(11$\bar{2}$0) C2 Ge1 Si2 Sn1 surface [P3m1], slab thickness = 5.2 Å / DFT-PBEsol / E$_{vac}$ − E$_{VBM}$: 4.6 eV
(010) Mo2 W1 surface [Cmmm], slab thickness = 19.8 Å / DFT (LDA) / work function: 4.9 eV
RuSbAs [Pmn21], Mn substituting for Ru, under -1% of biaxial strain in the (010) plane (on the ordered crystal's own axes), 12.5% Mn / DFT-PBE (remark: doubtful: the moment doesn't fit the electron count, so bands are partly filled on this k-mesh) / total spin moment m$_{s}$ of the cell: 2.851 Bohr magnetons / largest local spin magnetic moment μ$_{spin}$: 2.733 Bohr magnetons
(0001) hcp potassium surface, slab thickness = 7.8 Å / PBE+D3(BJ) / work function: 2.5 eV; vs measured: K (Im-3m): work function 2.22 eV (average over surfaces)
ScAl3O6 [R3], Ca substituting for Sc, 1 in 4 / DFT-HSE06 / computed max. energy gap near E$_{F}$: 6.410 eV / computed highest occupied to lowest unoccupied eigenvalue gap: 0.000 eV / total spin moment m$_{s}$ of the cell: 1 Bohr magnetons / largest local spin magnetic moment μ$_{spin}$: 0.146 Bohr magnetons
(010) As4 La1 Pd4 Sr1 surface [C2/m], slab thickness = 8.6 Å / DFT-PBEsol / work function: 3.9 eV
C2 Si1 W1 [P6$_{3}$mc], phosphorus atom occupying a carbon lattice site (4-fold site), 1 of 16 replaced / DFT-PBE / lattice parameter along the a axis: 3.119 Å / lattice parameter c: 11.46 Å / mean dopant-site bond length (CN = 4): 2.361 Å / ΔV$_{atom}$/V$_{atom}$: 2.397 %
ordered Ga$_{1.5}$Al$_{0.5}$O$_{3}$ [R3], neutral antisite gallium on the aluminum sublattice, 40-atom cell, chemical potentials of the pure elements / DFT-PBE (remark: doubtful: it includes the strain energy of another functional's geometry) / energy of formation: 3.3 eV
(110) Se1 Te1 surface [P4/mmm], slab thickness = 11.6 Å / MS2 / computed bandgap energy: 0.0 eV; vs measured: bulk Se0.5Te0.5 (alloy, P3121): optical gap 0.75 eV (approximate, nominal composition, optical absorption)
proustite silver thioarsenite, silicon atom occupying an arsenic lattice site, x_Si = 25% / DFT-PBE / total spin moment m$_{s}$ of the cell: 0.999 Bohr magnetons / largest local spin magnetic moment μ$_{spin}$: 0.215 Bohr magnetons
w-aluminum nitride, neutral hydrogen at an interstitial site, aluminum-rich, 48 atoms/cell / DFT-PBEsol / energy of formation: 2.7 eV
Ag2 Ga1 Li1 [Fm$\bar{3}$m] / DFT-PBEsol / lattice parameter along the a axis: 6.248 Å
bismuth oxyselenide [I4/mmm], neutral vacancy on the bismuth sublattice, periodic cell with 25 atoms / DFT-PBE (remark: doubtful: the moment doesn't fit the electron count, so bands are partly filled on this k-mesh) / total spin moment m$_{s}$ of the cell: 1.444 Bohr magnetons / largest local spin magnetic moment μ$_{spin}$: 0.111 Bohr magnetons
3R-tungsten disulfide [R3m] / rev-vdW-DF2 / mean atomic volume: 18 Å³ per atom; vs measured: volume 17.74 Å³/atom (diffraction)
WTiC2 [R-3m], (11-20) surface, 6.1 Å film / PET-OMat-S (machine-learned potential) / surface energy per unit area: 2.6 J m⁻²
(10$\bar{1}$1) Au1 Cu4 surface [R$\bar{3}$m], slab thickness = 4.6 Å / DFT (LDA) / ⟨d$_{NN}$⟩: 2.415 Å / film thickness (nucleus to nucleus): 3.521 Å / shortest interatomic distance: 2.369 Å
Co [Fm-3m], (111) surface, 15.9 Å film / RPBE (remark: doubtful) / computed bandgap energy: 0.0 eV; vs measured: bulk Co (A1, Fm-3m): band gap 0 eV (metallic, no gap)
Sn7Ge3Si2 [P3m1] / DFT-PBE (remark: doubtful) / shear modulus (VRH average): 18.63 GPa / Young's modulus (Voigt–Reuss–Hill average): 49.09 GPa / single-crystal elastic constant C11: 68.31 GPa / single-crystal elastic constant C12: 44.18 GPa / single-crystal elastic constant C13: 21.11 GPa / single-crystal elastic constant C33: 94.24 GPa
boron nitride, 2D sheet / DFT-r2SCAN / electron affinity χ: 0.8 eV
ordered In$_{0.5}$Ga$_{0.5}$Bi [R3m], selenium atom occupying a bismuth lattice site (next to 3 Ga and 1 In), x_Se = 12.5% / DFT-PBE / DOS within ~0.4 eV of E$_{F}$: 0.203 states/eV per atom
P2 Sb1 Sn1 Sr2 [P4mm] / DFT-PBE / single-crystal elastic constant C44: 14.58 GPa
Al1 As1 In1 P1 [R3m], neutral vacancy on the arsenic sublattice, periodic cell with 28 atoms / DFT-PBE / mean outward displacement of first-shell atoms from the defect site: -0.244 Å / maximum host-atom displacement: 0.522 Å
(101) Al1 Th2 surface [I4/mcm], slab thickness = 11.2 Å / DFT-PBEsol / work function: 3.3 eV
zincblende cadmium selenide, manganese atom occupying a cadmium lattice site, x_Mn = 25% / DFT-HSE06 / computed max. energy gap near E$_{F}$: 1.492 eV / computed highest occupied to lowest unoccupied eigenvalue gap: 1.492 eV / total spin moment m$_{s}$ of the cell: 5 Bohr magnetons / largest local spin magnetic moment μ$_{spin}$: 4.458 Bohr magnetons; vs measured: undoped CdSe (zincblende, F-43m): band gap 1.7 eV (300 K)